Computed values

Compound & Symmetry & Case & Theory & Remark & Result & observed \\
\hline
C₂MgN₂S₂ & P2₁/c & using the C₂HgN₂S₂ cell parameters & r²SCAN+D3(BJ) & - & calculated smallest valence-to-conduction band gap at the same k-point 3.575 eV & - \\
ZrNi2P2 & I4/mmm & - & HSE & - & average DOS within approximately ±0.2 eV of the Fermi level 0.175 states/eV per atom & - \\
zinc-blende BP & F-43m & - & M06-SX & - & calculated electronic band gap 1.9 eV & band gap 2.2 eV (powder, optical spectroscopy) \\
BeAgAuSiS4 & I-4 & - & DD-PBE0 & - & calculated electronic band gap 2.8 eV & - \\
SrScZn2Ga2 & P-3m1 & - & r²SCAN & - & formation energy per atom -0.5 eV/atom & - \\
PbHfGe₂O₈ & C2/m & using the HfSnGe₂O₈ cell parameters & HSE & - & calculated smallest valence-to-conduction band gap at the same k-point 3.118 eV & - \\
LaYCN2O2 & P3m1 & - & GGA-PBEsol & - & direction-averaged n(0) 2.060; Δn (ne − no) 0.322 & - \\
rutile VO₂ & P4₂/mnm & - & HSEsol & doubtful: the run may have ended in a false, metastable or unconverged electronic or spin state & maximum site-projected spin moment 0.884 μ_B & - \\
HfSr₂O₄ & Pbam & (001)-plane biaxial strain: -3% & GGA-PBEsol & - & calculated electronic band gap 3.4 eV & - \\
AuBa₂P & Fm3̄m & (111)-plane biaxial strain: +0.75% & r²SCAN & - & strain energy 0.734 meV atom⁻¹; avg. in-plane stress (+ = tension) 0.509 GPa & - \\
InNi₅ & C2/m & - & GGA-PBEsol & - & lowest optical phonon frequency at Γ (imaginary shown as negative) 109.0 1/cm & - \\
CaLa & P-6m2 & - & rSCAN & - & average DOS within approximately ±0.2 eV of the Fermi level 1.474 states/eV per atom; average band velocity magnitude at EF 2.583 10⁵ m/s & - \\
Cd₈SeTe₇ & P4̄2m & - & PBEsol+D3(BJ) & doubtful: it includes the strain energy of another functional's geometry & formation energy per atom -0.3 eV/atom & - \\
Ag₄PdSr & P6̄m2 & - & vdW-DF-cx & - & volume per atom 21 Å3/atom & - \\
Hf₂Ba₃O₇ & I4/mmm & - & GGA-PBEsol & without LO-TO splitting & maximum zone-center phonon frequency (no LO-TO splitting) 673 1/cm & - \\
Y₃GeTe₂ & P3̄m1 & - & GGA-PBEsol & - & K0 66 GPa & - \\
Zn₂MgSrH₈ & Cmmm & - & GGA-PBEsol & - & formation energy per atom 0.0 eV/atom & - \\
SnGaSb & P3̄m1 & - & r²SCAN & - & average DOS within approximately ±0.2 eV of the Fermi level 0.019 states/eV per atom & - \\
PbGe₂ & Imm2 & - & HSE & - & formation energy per atom 0.2 eV/atom & - \\
InSc₂LaN₄ & I4/mmm & - & GGA-PBEsol & doubtful: the cell is unstable against strain in DFT & elastic stiffness coefficient c11 230.2 GPa; elastic stiffness coefficient c12 110.2 GPa; elastic stiffness coefficient c13 127.6 GPa; elastic stiffness coefficient c33 318.6 GPa; elastic stiffness coefficient c44 -25.43 GPa & - \\
Fr2NaScBr2Cl4 & I4/mmm & - & r²SCAN+SOC & - & calculated electronic band gap 3.9 eV & - \\
Au8Sn & I4/mmm & - & GGA-PBEsol & without LO-TO splitting & maximum zone-center phonon frequency (no LO-TO splitting) 131 1/cm & - \\
MgCd3SeTe3 & Pmm2 & - & GGA-PBEsol & - & transverse elastic wave velocity in the polycrystal 1.617 km s⁻¹; Debye temperature (elastic) 170.2 K & - \\
In₃Ti & I4/mmm & - & BEEF-vdW & - & lowest optical phonon frequency at Γ (imaginary shown as negative) 77.85 1/cm & - \\